DFT results

[HSE06@PBE] perovskite potassium metatantalate, -1% biaxial strain in the (001) plane: calculated direct band gap = 4.579 eV; vs expt.: unstrained KTaO3 (Pm-3m): smallest direct gap = 4.15 eV (295 K, spectroscopic ellipsometry)
[HSE] Al3 N1 P2 (space group P3m1): calculated direct band gap = 0.931 eV
[LAK] Cd1 K4 Sb2 (space group R-3m), on the lattice of K4CdAs2: calculated direct band gap = 1.532 eV
[PW91] sphalerite zinc monoselenide: calculated direct band gap = 1.156 eV; vs expt.: band gap = 2.7 eV (p-type)
[r²SCAN] α-trilithium antimonide: calculated direct band gap = 2.292 eV; vs expt.: Li3Sb (Fm-3m): smallest direct gap = 3.1 eV (film, optical)
[B3LYP] InScN2 (space group P-4m2): calculated direct band gap = 3.379 eV
[GGA-PBEsol] sphalerite zinc telluride: calculated direct band gap = 1.235 eV; vs expt.: band gap = 2.2 eV (sphalerite)
[GGA-PBEsol] zinc-blende cadmium(II) telluride (space group F-43m), at 1 GPa: calculated direct band gap = 0.711 eV; vs expt.: CdTe (F-43m): band gap = 1.4 eV (p-type electrode)
[GW (G0W0 from PBEsol)] diamond (carbon), +1% biaxial strain in the (001) plane: calculated direct band gap = 7.057 eV; vs expt.: unstrained C (diamond, Fd-3m): smallest direct gap = 7.4 eV (300 K)
[GGA-PBE] B3N2As (space group I-4m2), -3% uniaxial strain along [100] (remark: doubtful: the gap is so narrow that the bands may be crossed or inverted): calculated direct band gap = 0.493 eV
[optB88-vdW] rock-salt barium monoselenide, at 6 GPa: calculated direct band gap = 2.030 eV; vs expt.: BaSe (NaCl type, Fm-3m) at ambient pressure: smallest direct gap = 3.66 eV (single crystal, 2 K, direct gap at X point)
[GGA-PBE] antifluorite dilithium selenide (space group Fm-3m), -0.8% uniaxial strain along [001]: calculated direct band gap = 3.363 eV
[r²SCAN] beta-carborundum, -2.4% uniaxial strain along [110], other dimensions held: calculated direct band gap = 4.828 eV; vs expt.: unstrained SiC (cubic, F-43m): smallest direct gap = 6.0 eV (300 K)
[HSE06@PBE] Na2Te (space group Fm-3m), -1% uniaxial strain along [001]: calculated direct band gap = 2.818 eV
[GW (G0W0 from LDA)] rhombohedral barium metatitanate, +1.5% biaxial strain in the (0001) plane: calculated direct band gap = 4.526 eV; vs expt.: unstrained BaTiO3 (tetragonal, P4mm): smallest direct gap = 3.13 eV (single crystal, 298 K, from k^2 extrapolation, optical absorption edge)
[HSE06@PBE] rock-salt SrO (space group Fm-3m), at 9 GPa: calculated direct band gap = 4.987 eV; vs expt.: SrO (Fm-3m): smallest direct gap = 5.79 eV (at X, at an unstated temperature, by optical measurements, on a single crystal)
[GW (G0W0 from PBE)] rock-salt barium monosulfide, +1% biaxial strain in the (001) plane: calculated direct band gap = 3.717 eV; vs expt.: unstrained BaS (NaCl type, Fm-3m): smallest direct gap = 3.94 eV (single crystal, 2 K, direct gap at X point)
[GLLB-SC] Cu1 O2 Rh1 (space group R-3m), on the lattice of NaRhO2: calculated direct band gap = 1.274 eV
[DFT-LDA] rutile-type magnesium dihydride: calculated direct band gap = 4.369 eV
[GGA-PBE] Ge1 Si3 (space group P3m1): calculated direct band gap = 0.610 eV
[HSE] sodium iodide (NaI) (space group Fm-3m): calculated direct band gap = 4.647 eV; vs expt.: band gap = 5.8 eV
[PBE+D3] hexagonal trilithium phosphide, +1.5% biaxial strain in the (11-20) plane: calculated direct band gap = 2.111 eV
[GGA-PBEsol] vacancy-ordered double perovskite cesium chlorostannate (space group Fm-3m), at 1.5 GPa: calculated direct band gap = 2.422 eV; vs expt.: Cs2SnCl6 (cubic vacancy-ordered perovskite, Fm-3m) at ambient pressure: optical gap = 4.4 eV (powder, optical absorption)
[GW (G0W0 from PBEsol)] Al2PAs (space group P-4m2), +3% biaxial strain in the (001) plane: calculated direct band gap = 1.719 eV
[HSE06@PBE] zircon-type hafnium(IV) silicate, at 6 GPa: calculated direct band gap = 7.982 eV
[DFT-LDA] wurtzite cadmium monosulfide: calculated direct band gap = 1.017 eV; vs expt.: band gap = 2.4 eV (295 K)
[RPBE] hexagonal diyttrium dioxide sulfide: calculated direct band gap = 3.463 eV
[GGA-PBE] half-Heusler HfNiSi, at 4 GPa: calculated direct band gap = 1.169 eV
[GGA-PBEsol] C1 Li1 (space group Immm), at 4 GPa: calculated direct band gap = 3.201 eV
[HSE] löllingite (iron diarsenide), at 10 GPa: calculated direct band gap = 1.665 eV
[GLLB-SC] MgZnO2 (space group R3m), +2.25% uniaxial strain along [11-20], other dimensions held: calculated direct band gap = 3.754 eV; vs expt.: MgZnO2 (alloy, P63mc): band gap = 4.5 eV (film)
[GGA-PBEsol] magnesite (magnesium carbonate) (space group R-3c), +0.8% biaxial strain in the (10-10) plane: calculated direct band gap = 5.568 eV